Calculated properties

## ordered Al₀.₇₅Ga₀.₂₅N (Pm-3m), neutral nitrogen on the aluminum site, 32-site supercell
PBE results
theoretical largest energy gap near the Fermi level: 1.107 eV
theoretical gap between the highest occupied and lowest unoccupied levels: 1.107 eV
expt.: Al0.75Ga0.25N (alloy, wurtzite, P63mc): band gap = 5.25 eV (film, 300 K, deep-UV photoluminescence)

## Li₂NbBiO₆ (R3), substitutional rhenium impurity at the niobium site, 1-in-4 replacement
AM05 results
theoretical largest energy gap near the Fermi level: 0.828 eV
theoretical gap between the highest occupied and lowest unoccupied levels: 0.828 eV

## ordered PbS₀.₅Se₀.₂₅Te₀.₂₅ (R3m), neutral tellurium on the sulfur site (site 2 of 2), 32-site supercell
optB88-vdW results
theoretical largest energy gap near the Fermi level: 0.594 eV
theoretical gap between the highest occupied and lowest unoccupied levels: 0.594 eV

## W2Mo2Se7Te (Cm), Bi substituting for Te, 1 in 4
HSE06 results
theoretical largest energy gap near the Fermi level: 0.734 eV
theoretical gap between the highest occupied and lowest unoccupied levels: 0.488 eV
cell spin magnetic moment: 1 μB
maximum site-projected spin moment: 0.268 μB

## Ga₂AlAs₃ (P3m1), neutral vacancy on the gallium sublattice (site 1 of 2), 24-site supercell
r2SCAN results
theoretical largest energy gap near the Fermi level: 1.110 eV
theoretical gap between the highest occupied and lowest unoccupied levels: 0.000 eV

## YSc₃AlN₅ (Cm)
PBE0 results
theoretical largest energy gap near the Fermi level: 1.952 eV
theoretical gap between the highest occupied and lowest unoccupied levels: 1.952 eV

## AgAl₅S₈ (F-43m), neutral silver on the sulfur site (next to 1 Ag and 3 Al), 28-site supercell
r2SCAN+D3(BJ) results
theoretical largest energy gap near the Fermi level: 1.293 eV
theoretical gap between the highest occupied and lowest unoccupied levels: 0.000 eV

## MgMn₂O₄ (magnesium manganese(III) oxide) (Fddd), substitutional tin impurity at the manganese site, 1-in-8 replacement
PBEsol results
theoretical largest energy gap near the Fermi level: 0.260 eV
theoretical gap between the highest occupied and lowest unoccupied levels: 0.000 eV

## CsO (caesium peroxide) (Immm), substitutional nitrogen impurity at the oxygen site, 1-in-16 replacement
RPBE+D3 results
theoretical largest energy gap near the Fermi level: 0.605 eV
theoretical gap between the highest occupied and lowest unoccupied levels: 0.605 eV

## BiSbTe3, sheet
LAK results
theoretical largest energy gap near the Fermi level: 1.074 eV
theoretical gap between the highest occupied and lowest unoccupied levels: 1.074 eV

## Bi2InSbS2Te4, neutral Bi-on-Te antisite (site 4 of 4) in a sheet, 20-atom cell
revPBE+D3(BJ) results
theoretical largest energy gap near the Fermi level: 0.559 eV
theoretical gap between the highest occupied and lowest unoccupied levels: 0.000 eV

## ScInAl2O6 (P-3m1)
LDA results
theoretical largest energy gap near the Fermi level: 2.899 eV
theoretical gap between the highest occupied and lowest unoccupied levels: 2.899 eV